DFT results

PBEsol gives a neutral Kr interstitial defect (Kr_i) in LaCeCl6 in #174 (24-atom supercell) a largest atomic shift in the host crystal of 0.334 Å.
WC gives the (0001) surface of hcp Ni in P63/mmc (8.0 Å film) an electronic DOS in a window of about ±0.2 eV centered on the Fermi energy of 1.913 states/eV per atom, a spin polarization ratio near the Fermi energy of -81.91 % and a highest spin moment of any atom of 0.692 Bohr magnetons.
PBE+D3(BJ) gives a nanosheet of Cu2STe in #99 (1L) an average nearest-neighbor distance ⟨d_NN⟩ of 2.373 Å, a vertical distance between the top and bottom atoms of 3.391 Å and an a-axis lattice constant of 3.581 Å.
r2SCAN predicts that TiVC2 in #123 has an elastic Debye temperature θ_D of 975.8 K.
PBE predicts that a (1 1 0)-oriented surface of ZrTi2N3 in #139 (8.8-Å-thick slab) has an electron work function of 2.5 eV.
WC predicts that the (100) surface of Pb2SSe in P4/nmm (4.3 Å film) has an electron affinity χ of 3.1 eV.
r²SCAN+rVV10 predicts that epsilon-AuSn2 (remark: doubtful: it includes the strain energy of another functional's geometry) has a formation energy per atom of -0.1 eV per atom. In the lab, AuSn2 (Pbca) shows a formation enthalpy of -42.43 kJ/mol (ε, 273 K).
SevenNet-0 (machine-learned potential) gives Ta2VN3 in #189 a wavenumber of the lowest-lying optical phonon at the Brillouin zone centre (negative if imaginary) of 59.69 cm-1.
PET-OMAD-S (machine-learned potential) predicts that a neutral Nb-on-Mo antisite (site 1 of 2) in NbWMo2S8 in Pmm2 (24-atom cell, from the pure elements) (remark: doubtful: it includes the strain energy of another functional's geometry) has a ΔE_f of -0.7 eV.
r2SCAN predicts that a (1 1 0)-oriented surface of diamond cubic Si in #227 (13.6 Å slab, dangling bonds saturated with H) (remark: doubtful: it includes the strain energy of another functional's geometry) has a surface formation energy with respect to the bulk and H2 molecules of 0.149 J/m².
r2SCAN predicts that Li2PdGa in #216 has an electronic DOS in a window of about ±0.2 eV centered on the Fermi energy of 0.339 states/eV per atom and an average Fermi velocity of 9.105 10⁵ m/s.
PBE predicts that InAuSn8 in #21 has an electronic DOS in a window of about ±0.4 eV centered on the Fermi energy of 0.428 states/eV per atom.
PBEsol gives a (0 0 1)-oriented surface of fcc Co (5.2-Å-thick slab) an electronic DOS in a window of about ±0.2 eV centered on the Fermi energy of 1.520 states/eV per atom, a spin polarization ratio near the Fermi energy of -79.14 % and a highest spin moment of any atom of 1.827 Bohr magnetons.
CHGNet 0.3.0 (machine-learned potential) gives a (10-10)-oriented surface of PdNi in #166 (6.1-Å-thick slab) a surface formation energy of 1.2 J/m².
vdW-DF-C09 predicts that a substitutional B impurity at the C site (BC) in TiTaC2 in #166 (1 out of 14) (remark: doubtful: it includes the strain energy of another functional's geometry) has a substitution energy E_sub of 0.5 eV.
HSE06@PBE predicts that a neutral S-site vacancy (VS) (next to 1 Cd and 3 Zn) in CdZnS2 in #156 (32-atom supercell) has a calculated widest gap in the density of states around E_F of 1.851 eV and a calculated occupied-unoccupied gap of 1.851 eV.
LDA predicts that a neutral F interstitial defect (F_i) in Ga2ScN3 in #186 (48-atom supercell) (remark: doubtful) has a net spin magnetisation per cell of 0.000 Bohr magnetons and a highest spin moment of any atom of 0.000 Bohr magnetons.
WC gives a substitutional F impurity at the O site (FO) in stishovite (SiO2) (1 out of 16) a calculated widest gap in the density of states around E_F of 4.135 eV and a calculated occupied-unoccupied gap of 0.000 eV. Experiment gives undoped SiO2 (P42/mnm) an optical gap of 8.75 eV (single crystal, 290 K, optical absorption threshold).
r²SCAN+D3(BJ) gives Cu3AgCl4 in #215 an effective mass of electrons of 0.27 m_0.
PBE gives a nanosheet of BN in #187 (3L) an electron affinity χ of 1.4 eV. When BN (cubic, F-43m) is measured, the electron affinity is -0.3 eV.
LDA predicts that Li2SrPbN2 in Fmmm has a calculated band-gap energy of 0.0 eV.
PBE+D3 predicts that Si4C3Ge in #215 (remark: doubtful) has an electronic DOS in a window of about ±0.4 eV centered on the Fermi energy of 0.116 states/eV per atom.
HSE06@PBE predicts that a neutral S-site vacancy (VS) in Mg2SSe in #119 (32-atom supercell) has a calculated widest gap in the density of states around E_F of 1.988 eV and a calculated occupied-unoccupied gap of 1.988 eV.
r2SCAN gives a substitutional Au impurity at the Os site (AuOs) in CsCl-type TiOs (1 out of 16) (remark: doubtful: it includes the strain energy of another functional's geometry) a substitution energy E_sub of 1.9 eV.